Simulation summary

At the HSEsol level, CsLiMoS4 (F-43m, cubic) shows a theoretical minimum direct band gap of 2.520 eV.
According to HSE06@PBE, LaYTaNbO8 (P2, monoclinic) (biaxially strained by +0.75% in the (001) plane) has a theoretical minimum direct band gap of 5.696 eV.
According to DFT-LDA, antimony(III) sulfide (Sb2S3) (R-3m, rhombohedral) (biaxially strained by +1.2% in the (0001) plane) (remark: doubtful: the gap is so narrow that the bands may be crossed or inverted) has a theoretical minimum direct band gap of 0.072 eV. When unstrained Sb2S3 (Pnma) is measured, the smallest direct gap is 1.72 eV (single crystal, direct, optical absorption).
At the B3LYP level, ordered YSc2.5Ga0.5N4 (P4/mmm, tetragonal) shows a theoretical minimum direct band gap of 1.620 eV.
At the HSE06 hybrid DFT level, a sheet of SbAlSe2Te (on the lattice of SbScSe2Te) shows a theoretical minimum direct band gap of 1.164 eV.
At the HSE06 hybrid DFT level, a freestanding sheet of AsSbI6 shows a theoretical minimum direct band gap of 2.806 eV.
At the HSE06 hybrid DFT level, Rb5CuSe3 (P-62m, hexagonal) (biaxially strained by +2% in the (11-20) plane) shows a theoretical minimum direct band gap of 1.305 eV.
At the DFT (PBEsol) level, B2 sodium fluoride shows a theoretical minimum direct band gap of 5.861 eV. When NaF (Fm-3m) is measured, the band gap is 11.9 eV.
At the HSEsol level, SnO2 (C2221) shows a theoretical minimum direct band gap of 3.857 eV. In experiments on SnO2 (P42/mnm), the band gap is 3.6 eV (300 K, optical).
According to r2SCAN meta-GGA, B3 magnesia has a theoretical minimum direct band gap of 4.347 eV. In the lab, MgO (Fm-3m) shows a band gap of 7.67 eV (ground-state structure, not zinc-blende; at Γ).
According to revPBE, layered perovskite KLaTiO4 has a theoretical minimum direct band gap of 2.468 eV. Experimentally, it has a band gap of 4.09 eV (powder).
According to DFT (PBE), sodium tetrathiostannate (Na4SnS4) (P-42_1c, tetragonal) (+1% uniaxial deformation along [110]) has a theoretical minimum direct band gap of 2.083 eV.
According to HSE06@PBE, Sr3BAsO3 (P63/mmc) (on the lattice of Ba3BAsO3) has a theoretical minimum direct band gap of 1.954 eV.
According to DFT (PBEsol), GaAlO3 (R32, rhombohedral) has a theoretical minimum direct band gap of 4.158 eV. In the lab, GaAlO3 (alloy, R-3c) shows a band gap of 6.45 eV (film, XPS energy-loss onset).
According to DFT-LDA, HfSi2O6 (C222, orthorhombic) has a theoretical minimum direct band gap of 5.039 eV.
At the GW (G0W0@PBEsol) level, gamma-cuprous iodide shows a theoretical minimum direct band gap of 1.907 eV. In the lab, it shows a band gap of 3.06 eV (sphalerite, 298 K).
At the LDA (VWN) level, ordered CdSe0.5S0.5 (Pmn2_1, orthorhombic) (biaxially strained by +1.5% in the (001) plane) shows a theoretical minimum direct band gap of 0.392 eV.
According to PBE0@PBE, YLuAl2O6 (I-42m) (at 10 GPa) has a theoretical minimum direct band gap of 6.375 eV.
According to GW (G0W0@PBE), yttrium tantalate (YTaO4) (P-4m2, tetragonal) has a theoretical minimum direct band gap of 4.250 eV. Experimentally, YTaO4 (C2/c) has a band gap of 5.0 eV (transmittance).
According to RPBE, tantalum(V) oxide (Ta2O5) (Pmmn, orthorhombic) (-1.5% uniaxial deformation along [010]) has a theoretical minimum direct band gap of 3.106 eV. As measured, unstrained Ta2O5 (Amm2) has a band gap of 4.0 eV (powder, diffuse reflectance).
According to HSE06@PBE, hafnium orthosilicate (HfSiO4) (P2, monoclinic) has a theoretical minimum direct band gap of 6.405 eV.
According to HSE06@PBE, In3Al3P4As2 (Cm, monoclinic) (biaxially strained by -0.8% in the (010) plane) has a theoretical minimum direct band gap of 2.211 eV.
At the PBE0 level, W2MoSi6 (C222, orthorhombic) (biaxially strained by -1% in the (001) plane) shows a theoretical minimum direct band gap of 1.845 eV.
At the HSE06@PBE level, monoclinic HfO2 (P21/c) (+2.4% biaxial strain in the (001) plane, other dimensions held) shows a theoretical minimum direct band gap of 5.932 eV. As measured, unstrained HfO2 (monoclinic, P21/c) has a smallest direct gap of 5.61 eV (powder, 300 K, diffuse reflectance).